DFT results

1. monoclinic NbW3CN3 (Cm, No. 8), -3% biaxial strain parallel to (001): MACE-MPA-0 (machine-learned potential) elastic strain energy 41.59 meV/atom, mean in-plane stress (negative in compression) -21.99 GPa
2. rock salt CaTe (Fm-3m, No. 225), at 0.5 GPa: PW91 (remark: without LO-TO splitting) highest optical phonon frequency at Γ 155 1/cm
3. hexagonal ZrN (zirconium nitride) (P63/mmc, No. 194), under uniaxial strain of -3% in the [1-100] direction, other dimensions fixed: DFT (PBE) (remark: doubtful) Fermi-surface average of v_F 4.708 10⁵ m/s
4. SnO (tin oxide), freestanding sheet, ε_biax = -0.8% in plane: HSE06@PBE calculated minimum vertical band gap 3.622 eV
5. WS2 (tungsten sulfide), freestanding sheet, uniaxial ΔL/L_0 = +0.8% along the in-plane direction orthogonal to a shortest lattice vector: DFT (PBE) (remark: without LO-TO splitting) highest optical phonon frequency at Γ 424 1/cm
6. orthorhombic Ca3Mn2O7 (calcium manganese oxide) (Cmc21, No. 36), uniaxial [001] strain of +3%: DFT-LDA maximum site-projected spin moment 2.825 μB
7. cubic Ta-Nb-W compound TaNbW2 (F-43m, No. 216): PW91 formation enthalpy -0.07 eV atom⁻¹
8. AlScO3 (Pm-3m): PET-OMat-S (machine-learned potential) speed of sound (longitudinal, polycrystalline) 9.557 km/s, transverse acoustic velocity v_T in polycrystalline form 5.549 km/s, Debye temperature (elastic) 860.0 K [measured: AlScO3 (perovskite, Pnma): longitudinal speed of sound = 10.08 km/s (isotropic aggregate value), transverse speed of sound = 5.72 km/s (isotropic aggregate)]
9. Nb4Ge3C (P-43m): PET-MAD-S 1.6 (machine-learned potential) atomic volume 21.4 Å³ per atom
10. rhombohedral SrTiO3 (strontium titanium oxide) (R3m, No. 160): r2SCAN meta-GGA electron effective mass m* 0.66 m_0 [measured: SrTiO3 (Pm-3m): electron mass = 1.3 m_e (density-of-states, degenerate n-type, Schottky barrier tunnelling)]
11. hexagonal AlBNAs (P-6m2, No. 187): vdW-DF-cx atomic volume 16.2 Å³ per atom
12. Bi2Sb2SeTe5 (Cm): PBE+D3(BJ) shortest bond length from Te to its first coordination sphere 2.965 Å, longest Te bond length in the first coordination shell 3.245 Å
13. orthorhombic SnGeS3Se (Ima2, No. 46): r2SCAN meta-GGA unit cell dimension a 7.541 Å, b 10.21 Å, c-axis lattice parameter 7.050 Å, calculated density 4.485 g/cm3, mean distance to the closest neighbouring atom 2.477 Å, shortest bond length from Se to its first coordination sphere 2.562 Å
14. body-centered cubic Mo: DFT (PBEsol) atomic volume 15.4 Å³ per atom [measured: volume = 15.59 Å³/atom (diffraction)]
15. delta-GaSe: GLLB-SC calculated E_gap 1.51 eV [measured: GaSe (P63mc): band gap = 2.3 eV (film, 3 layers, 77 K, scanning tunnelling spectroscopy)]
16. zinc blende BP: GW (G₀W₀@PBE) calculated E_gap 1.92 eV [measured: band gap = 2.0 eV (300 K)]
17. SnSi3O8 (Immm): r2SCAN meta-GGA (remark: doubtful: it includes the strain energy of another functional's geometry) formation enthalpy -2.54 eV atom⁻¹
18. orthorhombic LiAuTe (lithium gold telluride) (Fddd, No. 70): r2SCAN meta-GGA formation enthalpy -0.58 eV atom⁻¹
19. orthorhombic In3AlP3Sb (Amm2, No. 38): DFT (PBE) atomic volume 27.2 Å³ per atom
20. NiClI, sheet, +1.2% biaxial strain in its plane: HSE06 hybrid DFT (remark: doubtful) maximum site-projected spin moment 1.537 μB
21. monoclinic In2GaAlO6 (indium gallium aluminum oxide) (Cm, No. 8), -2% biaxial strain parallel to (001): DFT (PBEsol) elastic strain energy 7.117 meV/atom, mean in-plane stress (negative in compression) -4.689 GPa
22. orthorhombic GaSBr (Pmmn, No. 59), uniaxial [010] strain of -1.2%: PBE+D3(BJ) minimum optical phonon frequency ω_min at the Γ point (imaginary modes negative) 58.89 1/cm, average high-frequency dielectric constant 6.369, mean long-wavelength refractive index 2.524
23. trigonal TiSn2S4Se2 (P3m1, No. 156): PET-MAD-S 1.6+D3(BJ) (machine-learned potential) minimum optical phonon frequency ω_min at the Γ point (imaginary modes negative) 23.55 1/cm
24. Ba2SrTi3O9 (Cmmm): DFT (PBEsol) unit cell dimension a 5.582 Å, b 16.72 Å, c-axis lattice parameter 3.943 Å, calculated density 5.864 g/cm3, mean distance to the closest neighbouring atom 2.128 Å, shortest bond length from Sr to its first coordination sphere 2.732 Å
25. monoclinic In3Al5N8 (indium aluminum nitride) (Pm, No. 6): DFT (PBEsol) (remark: without LO-TO splitting) highest optical phonon frequency at Γ 773 1/cm
26. rhombohedral Sc4GaN5 (scandium gallium nitride) (R3m, No. 160): PET-MAD-S 1.6+D3(BJ) (machine-learned potential) single-crystal elastic constant C44 37.83 GPa, ν_H 0.347, speed of sound (longitudinal, polycrystalline) 7.425 km/s, transverse acoustic velocity v_T in polycrystalline form 3.591 km/s, Debye temperature (elastic) 502.6 K
27. monoclinic Ga6N5P (Cm, No. 8), uniaxial [010] strain of +3%: MACE-MPA-0 (machine-learned potential) elastic strain energy 6.235 meV/atom, σ_uniaxial (tensile > 0) 5.018 GPa
28. tetragonal Sn2SeTe (P4/mmm, No. 123), at 1.5 GPa: SevenNet-l3i5 (machine-learned potential) atomic volume 29.3 Å³ per atom
29. orthorhombic ZnSiH6 (Imma, No. 74): DFT (PBE) formation enthalpy 0.19 eV atom⁻¹
30. Hf3Ge3N8 (C2): AM05 orientationally averaged effective hole mass (harmonic average) 0.873 m_0
31. cubic VO (vanadium oxide) (Pm-3m, No. 221): r2SCAN meta-GGA D(E) averaged from about 0.2 eV below to about 0.2 eV above E_F 0.555 states/eV per atom, Voigt–Reuss–Hill shear modulus 167.7 GPa, VRH Young's modulus 419.8 GPa, single-crystal elastic constant C11 613.8 GPa, single-crystal elastic constant C12 115.5 GPa, single-crystal elastic constant C44 128.1 GPa
32. monoclinic Pt2Ru2GeSi3 (Pm, No. 6): DFT (PBEsol) ⟨d_NN⟩ (Ru site, 10-fold coordination) 2.656 Å